Calculated properties

Formula, Symmetry, System, Theory, Remark, Incompressibility [GPa], experimental value
Ni2Co4Pd, R3m, -, MACE-MPA-0 (machine-learned potential), -, 196, -
Mn3Sn, Pm-3n, -, HSE06 hybrid DFT, not the ground state, 61, "Mn3Sn (hexagonal kagome, antiferromagnetic, P63/mmc): bulk modulus 64.5 GPa (single crystal, 300 K, resonant ultrasound spectroscopy)"
Cu3Au-type HfPt3, -, -, PET-OMat-S (machine-learned potential), -, 228, -
La3Pd4Ag4, Immm, at the lattice parameters of La3Pd4Zn4, SevenNet-0 (machine-learned potential), -, 112, -